Simulation summary

## ErPrS₃ [P2₁/m], (103̄) face
DFT (r2SCAN) results
remark: 4f levels left out
VBM depth below vacuum: 5.65 eV

## Al₃CuTeS₄ [P1]
the study of doping limits (r²SCAN, against HSE06's band edges) results
E_pin(p-type) − E_VBM: 1.04 eV
n-type pinning energy below the CBM: 1.19 eV
minimum of the electron and hole doping limits: 1.04 eV

## Mo₇Si₁₅BPO₄₈ [P1]
r²SCAN+U results
density ρ: 3.73 g/cm³

## columbite Nb₂NiO₆
r²SCAN+U results
volume: 11.2 A^3/atom
experiment: volume = 11.09 Å³/atom (diffraction)

## BiSc3Ge6Te12 [P-1]
DFT (r2SCAN) results
magnetic moment: 0.00 μ_B/atom

## Ta₃TiLiN₅ [Pmm2]
DFT (r2SCAN) results
E_f: -1.45 eV atom⁻¹

## SnIn₃Cu₂ [Fmm2]
DFT (r2SCAN) results
volume: 19.7 A^3/atom

## LaTl₃O₃ [C2/m]
r²SCAN+rVV10 results
theoretical energy band gap: 1.82 eV

## MnLi₁₄N₅ [Cmmm]
PBE0 results
magnetic moment: 0.00 μ_B/atom

## Ga₁₉SbAs₂₀ [I4̄]
r²SCANh results
density ρ: 5.29 g/cm³

## FeGeO₃ [P1]
r²SCAN+U results
volume: 10.2 A^3/atom
experiment: FeGeO3 (C2/c): volume = 11.41 Å³/atom (diffraction)

## L12 MnNi3 [Pm-3m]
r²SCAN with the RPA's correction results
mean formation energy of a set of vacancies (RPA-corrected): 1.90 eV

## Cd₇Mg₁₆Bi₂Te₂₃ [P1], (010) face
DFT (r2SCAN) results
remark: may be polar
γ_surf: 0.31 J/m²

## GaCu₂Ba [R3̄m], (101̄4) face
DFT (PBEsol) results
workfunction: 2.82 eV

## Ag₃Rb₄Cl₁₀ [I4/mmm]
r²SCAN+rVV10 results
bulk modulus B0: 33 GPa

## InAs
r²SCAN+rVV10 results
density ρ: 5.60 g/cm³
energy relative to competing phases: -273 meV/atom
cohesive energy Ec: 3.21 eV atom⁻¹
experiment: density = 5.665 g/cm³, cohesive energy = 600 kJ/mol (zincblende, 298 K, atomization enthalpy from thermochemical data)

## Ba12Sr4Ca7Mo8O45(BO3) [P1]
hybrid DFT (HSE06) results
volume: 14.5 A^3/atom

## PbInHf₃B₄ [P3m1]
DFT (r2SCAN) results
weighted surface energy of the Wulff shape: 0.91 J/m²
percentage area of the main crystallographic form in the equilibrium habit: 70 %
degree of flatness of the equilibrium particle shape: 4.16
elongation of the equilibrium crystal shape: 1
Wulff shape sphericity Ψ: 0.65
nanoparticle formation energy (size 5 nm): -0.580 eV atom⁻¹

## Ti16N19 [Pmm2], no spin
DFT (r2SCAN) results
volume: 11.2 A^3/atom

## Ga2Al2Ge4TeSe3 [R3m]
hybrid DFT (HSE06) results
theoretical energy band gap: 0.91 eV

## Sc₂Ba₃O₅Cl₂ [I4/mmm]
hybrid DFT (HSE06) results
theoretical energy band gap: 5.25 eV

## Y2CO [I41/amd], (001) surface
DFT (r2SCAN) results
workfunction: 2.69 eV

## MoTaO₄ [P1̄]
hybrid DFT (HSE06) results
maximum atomic magnetic moment μ_max: 1.26 μB
μ_0M_s: 0.00 T

## Mo₂Nb₃RbO₁₄ [Imm2]
hybrid DFT (HSE06) results
magnetic moment: 0.00 μ_B/atom